DFT results

When CdAgTlTe<sub>2</sub> (I-4m2) is calculated with HSE06, the computed smallest direct band-gap energy E<sub>g</sub>,dir is 1.63 eV. We ran HSE06 on MoNbBa<sub>2</sub>O<sub>6</sub> (Fm-3m) and found that its computed bandgap energy is 1.03 eV. We ran PBE on SrHBr (P4/nmm) and found that its computed smallest direct band-gap energy E<sub>g</sub>,dir is 3.83 eV. We ran HSEsol on Bi<sub>2</sub>TlCl<sub>7</sub> (P-1) and found that its volume is 29.2 Å^3/atom. We ran r²SCAN on CuLiRb<sub>2</sub>Cl<sub>6</sub> (Fm-3m) and found that its largest local moment is 0.81 μ_B, its magnetisation μ<sub>0M</sub> is 0.00 T and its energy by which FM order is favored over the best competing order is -35 meV per magnetic atom. We ran r²SCAN on YGe2 (P6/mmm) and found that its volume is 21.6 Å^3/atom. We ran PBE on CoCl<sub>2</sub> (P2<sub>1</sub>/c) and found that its theoretical density is 3.87 g/cm^3, its energy above the lowest-energy combination of other phases is 179 meV atom⁻¹ and its E<sub>coh</sub> is 3.06 eV per atom. Experimentally, CoCl2 (R-3m) has a density of 3.4 g/cm³ (298 K) and a cohesive energy of 3.47 eV per atom. We ran HSEsol on TaK<sub>7</sub>As<sub>4</sub> (Pmn2<sub>1</sub>) and found that its volume is 31.7 Å^3/atom. In the lab, it shows a volume of 32.23 Å³/atom (diffraction). When Na4SrSeI4 (I-4) is calculated with r²SCAN, the formation energy per atom is -1.63 eV per atom. When NaLi3MoO5 (P-1) (ion: Li, by: vacancy) is calculated with the learned potential PET-MAD (on structures that it relaxed and DFT didn't), the Li vacancy migration barrier from a machine-learned potential is 0.67 eV and the E<sub>m</sub>(V_Li) for 3D percolation (MLIP) is 0.86 eV. When ideal β-cristobalite SiO<sub>2</sub> is calculated with HSE06, the formation energy per atom is -2.92 eV per atom. When it is measured, the formation enthalpy is -906 kJ/mol (β cristobalite, 298 K). We ran r2SCAN+rVV10 on UBiTe (I4/mmm) and found that its theoretical density is 10.39 g/cm^3, its E<sub>coh</sub> is 4.48 eV per atom and its electronic density of states at the Fermi level N(E<sub>F</sub>) is 0.416 per eV per atom. We ran r²SCAN on Cu<sub>6</sub>Na<sub>4</sub>O<sub>5</sub> (P-62c) and found that its volume is 13.6 Å^3/atom. When NbBr<sub>5</sub> (P-1) is calculated with HSE06, the computed bandgap energy is 2.47 eV. In the lab, NbBr5 (phase not stated) shows a band gap of 2.0 eV. When Pb<sub>3</sub>Zn<sub>5</sub>Li<sub>8</sub> (P-43m) is calculated with r²SCAN, the magnetic moment per atom is 0.00 Bohr magnetons per atom. We ran PBE on Ru<sub>2</sub>SmSiC (Cmcm) and found that its shear modulus is 79 GPa and its Young's modulus E is 208 GPa. We ran r²SCAN on PdMg<sub>7</sub> (P2<sub>1</sub>/m) and found that its theoretical density is 2.84 g/cm^3, its energy above the lowest-energy combination of other phases is 54 meV atom⁻¹, its E<sub>coh</sub> is 2.17 eV per atom and its electronic density of states at the Fermi level N(E<sub>F</sub>) is 0.27 per eV per atom. When Rb<sub>2</sub>C<sub>2</sub>O<sub>4</sub> (Pbam) is calculated with HSE06, the computed smallest direct band-gap energy E<sub>g</sub>,dir is 4.69 eV. When HfRu<sub>2</sub>Si (Fm-3m) is calculated with PBE, the shear modulus is 105 GPa and the Young's modulus E is 273 GPa. We ran r²SCAN on CuPd<sub>2</sub> (Immm) and found that its magnetic moment per atom is 0.00 Bohr magnetons per atom. We ran r²SCAN on Rh<sub>2</sub>Y<sub>3</sub> (R-3) and found that its formation energy per atom is -0.76 eV per atom. We ran r²SCAN on Ni2AlSi (P4/mmm) and found that its volume is 11.3 Å^3/atom. When FeCuK<sub>2</sub>F<sub>6</sub> (I4/mmm) is calculated with HSE06, the computed bandgap energy is 0.00 eV. We ran PBEsol with Hubbard-I f levels on EuRbP<sub>2</sub>O<sub>7</sub> (R3m) and found that its computed energy gap within Hubbard-I (either gapless or with a 4f level as a gap edge) is 3.4 eV. When K3OCl (R-3) is calculated with HSE06, the computed smallest direct band-gap energy E<sub>g</sub>,dir is 2.43 eV. We ran a learned potential, on a structure that the potential relaxed and DFT didn't on Fe6Pd2N (I4/mmm) and found that its equilibrium volume V<sub>0</sub> from ML force field relaxation only (no DFT relaxation) is 12.20 Å^3/atom, its E<sub>f</sub> (MLIP energy and geometry, not DFT-relaxed) is 0.074 eV per atom and its ΔE<sub>MLIP</sub> vs. competing phases (MLIP-relaxed, not DFT-relaxed) is 188 meV atom⁻¹. When CsInBr4 (Ama2) is calculated with r2SCAN+rVV10, the theoretical density is 4.21 g/cm^3 and the E<sub>coh</sub> is 2.94 eV per atom. When MoF<sub>4</sub> (Cmmm) is calculated with r2SCAN+U, the energy above the lowest-energy combination of other phases is 80 meV atom⁻¹. We ran r²SCAN on OsNa<sub>2</sub>SbO<sub>6</sub> (P2<sub>1</sub>/c) and found that its formation energy per atom is -1.57 eV per atom. We ran r2SCAN+rVV10 on CuCsBr<sub>2</sub> (C2/c) and found that its formation energy per atom is -1.21 eV per atom. When CdBiS<sub>2</sub>Br (C2/m) is calculated with r²SCAN, the magnetic moment per atom is 0.00 Bohr magnetons per atom. We ran PBE on alpha-Al<sub>3</sub>Ce (P6<sub>3</sub>/mmc) and found that its magnetic moment per atom is 0.13 Bohr magnetons per atom.